DFT results

LaInSe3 [R3m, rhombohedral] by HSEsol → theoretical lowest direct bandgap 1.200 eV
KHgNO3Cl2 [P6_3/mmc, hexagonal] by HSE06 hybrid DFT → theoretical lowest direct bandgap 5.139 eV
Mg6Cd2Zn4Te3S9 [Pm, monoclinic] by DFT (PBEsol) → theoretical lowest direct bandgap 0.402 eV
RbCdSbCl6 [P312, trigonal], +2.4% (0001) biaxial strain, out-of-plane dimension fixed by DFT (PBEsol) → theoretical lowest direct bandgap 3.396 eV
Pb2HfTiO6 [P4/mmm] by HSE06 hybrid DFT → theoretical lowest direct bandgap 2.867 eV
SiGe [P-6m2, hexagonal], +1.5% (10-10) biaxial strain, out-of-plane dimension fixed by DFT-LDA → theoretical lowest direct bandgap 0.446 eV
SrZrP2O8 [P-3m1, trigonal] by DD-RSH-CAM → theoretical lowest direct bandgap 7.821 eV
BiAsTe3 [R3m, rhombohedral] by optB86b-vdW → theoretical lowest direct bandgap 0.331 eV
GaS [R-3m] by MN12-SX → theoretical lowest direct bandgap 2.640 eV; vs observed: GaS (3-layer polytype, R-3m): band gap 2.55 eV (film, room-temperature photoluminescence)
Cu2Ga4S6IBr [P1, triclinic] by DFT-LDA → theoretical lowest direct bandgap 1.015 eV
In5AlP4As2 [P3m1, trigonal], under biaxial strain of +2% in the (11-20) plane by HSE06 hybrid DFT → theoretical lowest direct bandgap 0.696 eV, strain-induced change in total energy 8.600 meV atom⁻¹, mean biaxial stress (tension positive) 2.637 GPa
4H-germanium carbide [P6_3mc, hexagonal], -1.5% [0001] uniaxial strain by evGW@r2SCAN → theoretical lowest direct bandgap 4.355 eV
Zn2LuSbO6 [C2/m, monoclinic] by PBE0 → theoretical lowest direct bandgap 4.238 eV, 50th-percentile optical transition energy 11.59 eV
gallium sesquioxide [C2/m, monoclinic] by HSE06 hybrid DFT → theoretical lowest direct bandgap 2.913 eV; vs observed: Ga2O3 (β, C2/m): smallest direct gap 4.9 eV (ARPES)
lithium rubidium molybdate [P31c, trigonal], under biaxial strain of +0.5% in the (0001) plane by r2SCAN meta-GGA → theoretical lowest direct bandgap 4.989 eV
CO2 [Pbcn], at 6 GPa by r2SCAN0 → theoretical lowest direct bandgap 9.796 eV
ilmenite-type zinc metasilicate, under biaxial strain of -1% in the (10-10) plane by SG4 → theoretical lowest direct bandgap 4.170 eV
elemental selenium [C2/c, monoclinic] by r2SCAN+D3(BJ) (remark: doubtful: it relaxed to a cell whose proportions differ from the given one's by over 8%) → theoretical lowest direct bandgap 0.913 eV; vs observed: Se (P3221): smallest direct gap 1.95 eV (at an unstated temperature)
hexagonal lanthanum sesquioxide [P-3m1, trigonal] by PBE0@PBE → theoretical lowest direct bandgap 6.540 eV; vs observed: La2O3 (C-form, Ia-3): optical gap 5.6 eV (film, onset of strong absorption, UV absorption edge)
C4H9N7 [P21/m], at 8 GPa by PBEsol+D3 → theoretical lowest direct bandgap 4.165 eV
Mg6GeO8 [Fm-3m, cubic], under biaxial strain of +1.6% in the (001) plane by mTASK → theoretical lowest direct bandgap 6.829 eV
MgLa2HfO6 [R-3], on the lattice of MgLa2GeO6 by RS-DDH → theoretical lowest direct bandgap 6.915 eV
MgPb3TeS2Se [P1], at 1 GPa by SCAN0 → theoretical lowest direct bandgap 2.347 eV
reidite (ZrSiO4) [I41/a] by HSE06 hybrid DFT → theoretical lowest direct bandgap 6.154 eV, 50th-percentile optical transition energy 11.62 eV